Q: What does GGA-PBE give for InNi$_2$Sb (space group P2$_1$, monoclinic) (pressurized to 4 GPa)?
A: The longest In bond length in the first coordination shell is 3.229 Å and the volume change is -3.869 %.

Q: What does GGA-PBE give for Zr4Co7Ge6 (space group Im-3m) (+1.2% biaxial strain in the (111) plane)?
A: The volume per atom is 15 Å3/atom.

Q: What does DFT-LDA give for MoSnS$_4$ (space group Cm, monoclinic) (-0.8% uniaxial deformation along [010])?
A: The electronic density of states near the Fermi level (within about 0.2 eV) is 0.330 states/eV per atom, the strain energy is 0.531 meV atom⁻¹ and the longitudinal stress in uniaxial tension (+) or compression (−) is -1.117 GPa.

Q: What does GGA-PBE give for Al$_2$Sc$_5$N$_7$ (space group R-3m, rhombohedral) (remark: doubtful: the gap is so narrow that the bands may be crossed or inverted)?
A: The calculated VBM–CBM gap is 0.1 eV.

Task: estimate the GGA-PBEsol result for InGaN2 (space group P3m1).
Answer: E$_{form}$ -0.2 eV atom⁻¹

Task: estimate the DFT-LDA result for ordered Ge$_{1.5}$Si$_{1.5}$N$_4$ (space group Imm2, orthorhombic) (+3% biaxial strain parallel to (001), zero out-of-plane strain) (remark: without LO-TO splitting).
Answer: highest phonon wavenumber at q = 0 (without LO–TO splitting) 846 cm^-1

Q: What does HSE06@PBE give for HfSi$_3$O$_8$ (space group C2, monoclinic)?
A: The calculated VBM–CBM gap is 6.9 eV.

Task: estimate the PET-OMAD-S (machine-learned potential) result for a 2D sheet of TiZrHfSe$_6$ (strained +2.4% along both in-plane axes).
Answer: strain energy 8.812 meV atom⁻¹ and mean normal membrane stress (tension positive) 1.495 N/m

Q: What does GGA-PBEsol give for Nb$_3$SnPb$_2$O$_9$ (space group P-3m1, trigonal)?
A: The bulk elastic modulus is 195 GPa.

Task: estimate the GGA-PBE result for Cu$_2$O (space group Pn-3m, cubic) (+3% biaxial strain parallel to (111), zero out-of-plane strain) (remark: doubtful).
Answer: strain energy 15.99 meV atom⁻¹

Task: estimate the GGA-PBEsol result for NiRuGe$_2$ (space group P2$_1$/m, monoclinic).
Answer: unit-cell edge length a 5.660 Å, b-axis lattice constant 3.103 Å, lattice constant c 6.314 Å, density 9.134 g cm⁻³, mean nearest-neighbor separation 2.393 Å and interaxial angle β in the conventional cell 90.40 degrees

Q: What does GW (G₀W₀@PBE) give for galena (PbS) (space group Fm-3m)?
A: The calculated minimum vertical band gap is 0.814 eV.
As measured, it has a smallest direct gap of 0.41 eV (rocksalt, 300 K, direct).

Q: What does GGA-PBEsol give for rock-salt ZrN (space group Fm-3m, cubic)?
A: The electronic density of states near the Fermi level (within about 0.2 eV) is 0.330 states/eV per atom and the avg. Fermi velocity v$_F$ is 10.26 10⁵ m/s.

Q: What does HSE06@PBE give for a 2D sheet of BiSbSe$_3$?
A: The calculated VBM–CBM gap is 1.1 eV.

Q: What does GGA-PBEsol give for ordered Cd$_{0.75}$Zn$_{0.25}$Se (space group Pmc2$_1$, orthorhombic)?
A: The ΔE relative to the P21 configuration is -1.105 meV atom⁻¹.

Q: What does MACE-MPA-0 (machine-learned potential) give for alpha-Ga2O3 (space group R-3c) (at 15 GPa)?
A: The volume per atom is 9 Å3/atom.
When Ga2O3 (C2/m) at ambient pressure is measured, the volume is 10.44 Å³/atom (273 K, diffraction).